DFT results

| Crystal | Symmetry | System | Functional | Bulk modulus [GPa] | experimental value |
|---|---|---|---|---|---|
| Pt | Fm-3m | - | DFT (PBE) | 253 | bulk modulus = 276.4 GPa (300 K, isothermal, reduced from shock-wave data) |
| scandium indium nitride Sc₅InN₆ | Cmmm | - | SevenNet-l3i5 (machine-learned potential) | 197 | - |
| Al₃As₂Sb | I4̄m2 | - | MACE-MPA-0 (machine-learned potential) | 67 | - |
| rock-salt lanthanum nitride | Fm3̄m | - | DFT (PBEsol) | 130 | bulk modulus = 135 GPa (rocksalt (B1), powder, 300 K, high-pressure XRD) |
| nickel | - | - | DFT-LDA | 251 | bulk modulus = 177.3 GPa (fcc) |
| Li-Pb compound Li₃Pb | Fm3̄m | lattice parameters set to Li₃Ga values | MACE-MPA-0 (machine-learned potential) | 36 | - |
| Al₃BSb₂As₂ | Pmm2 | - | DFT-LDA | 73 | - |
| Ba₂FeTeO₆ | Fm3̄m | - | DFT (PBEsol) | 144 | - |
| CsCl-type LiMg | - | - | PBE+D3(BJ) | 30 | - |
| gallium aluminum selenide GaAlSe₃ | R3̄ | - | DFT (PBEsol) | 76 | - |
| PbSi₆C₇ | R3m | - | MACE-MPA-0 (machine-learned potential) | 204 | - |
| TaSiC₂ | R3m | lattice parameters set to TiSiC₂ values | r2SCAN meta-GGA | 252 | - |
| indium antimonide | - | - | r2SCAN+rVV10 | 45 | bulk modulus = 47 GPa (zincblende) |
| rock-salt InN | Fm-3m | on the lattice of ScN | DFT (PBE) | 294 | unstrained InN (rocksalt, Fm-3m): bulk modulus = 170 GPa |
| ordered AlSe₀.₅S₀.₅ | R3m | - | PBE+D3 | 33 | - |
| ordered GaP₀.₅Sb₀.₅ | P4̄m2 | - | DFT (PBE) | 56 | - |